Simulation summary

Task: estimate the PBEsol result for a sheet of MoS2 (+1.5% uniaxial strain along a shortest lattice vector).
Answer: VBM depth below vacuum 5.85 eV

Q: What does MACE-MPA-0 (machine-learned potential) give for C₅Si₄Ti in R3m (under biaxial strain of +1.2% in the (112̄0) plane)?
A: The volume per atom is 11.3 Å^3/atom.

Q: What does PBE give for HfSi₄TaTi₂ in Pmm2?
A: The heat of formation is -0.42 eV atom⁻¹.

Task: estimate the PBE result for CsO₆Te₂ in Fd3̄m.
Answer: volume per atom 16.4 Å^3/atom
When it is measured, the volume is 15.27 Å³/atom (233 K, diffraction).